DFT results

Formula & Space group & Case & Method & Result & measured \\
\hline
α-tin monoxide & - & two-dimensional (2D) nanosheet, 4 layers & PBE+D3(BJ) & computed E_gap 0.28 eV & SnO (P4/nmm): optical gap = 4.2 eV (nanostructure, 1 layer, electron energy-loss onset) \\
orthorhombic InGaPAs & I212121 & - & PBE+D3 & computed widest DOS gap near the Fermi level EF 0.303 eV; computed HOMO-LUMO energy gap ΔEHL 0.303 eV & - \\
TiAs & P63/mmc & (11-20) surface, 7.2 Å film & DFT (PBEsol) & surface energy 1.58 J/m^2 & - \\
tetragonal WReO6 & P4/mmm & - & DFT (PBE) & near-Fermi-level density of states (DOS, window half-width ≈ 0.4 eV) 0.173 states/eV per atom & - \\
triclinic InGa3AlBP6 & P1 & - & r2SCAN+D3(BJ)-ATM & orientationally averaged electronic relative permittivity εr,∞ 9.491; zero-frequency electronic refractive index (directional average) 3.081 & - \\
dicalcium nitride & - & thin (11-20)-oriented layer, about 9 Å thick & DFT (PBEsol) & a 6.170 Å; length of lattice vector b 6.669 Å; average distance from each atom to its closest neighbor 2.261 Å; height difference Δz between the highest and lowest atoms 7.040 Å & - \\
α-germanium & - & - & Tersoff (force field) & Hill-averaged shear modulus GH 57.92 GPa; Young's modulus (Voigt–Reuss–Hill average) 138.5 GPa; elastic stiffness coefficient c11 138.3 GPa; elastic stiffness coefficient c12 44.65 GPa; elastic stiffness coefficient c44 66.78 GPa; ν_VRH 0.196 & shear modulus = 53.82 GPa (cubic, 298 K), Young's modulus = 133 GPa (single crystal, 298 K, whisker, along its axis), C11 = 128.35 GPa (single crystal, 298 K), C12 = 48.3 GPa (single crystal, 298 K), C44 = 67.1 GPa (at room temperature, by ultrasonic waves, on a single crystal), Poisson's ratio = 0.278 (close to -s12/s11, cube-axis value) \\
trigonal lanthanum yttrium sulfide(11-20) surface & P3m1 & 9.0 Å film & SCAN & E_vac − E_VBM 5.07 eV & - \\
trigonal magnesium phosphide(11-20) surface & P-3m1 & 6.2 Å film & MACE-MPA-0 (machine-learned potential) & surface energy 0.83 J/m^2 & - \\
AuZn & P63/mmc & (10-10) surface, 6.8 Å film & DFT (PBEsol) & work function 4.23 eV & - \\
trigonal Cu2InAlO4(10-10) surface & P-3m1 & 8.0 Å film & MACE-MPA-0+D3(BJ) (machine-learned potential) & surface energy 0.85 J/m^2 & - \\
hexagonal NbSSe & P-6m2 & Mo at the Nb position (next to 6 S), 1 in 8 & PBE+D3(BJ) & a 3.341 Å; cell length c 12.20 Å; mean distance between the dopant and its 6 nearest neighbours 2.436 Å; relative change in mean atomic volume -1.097 % & - \\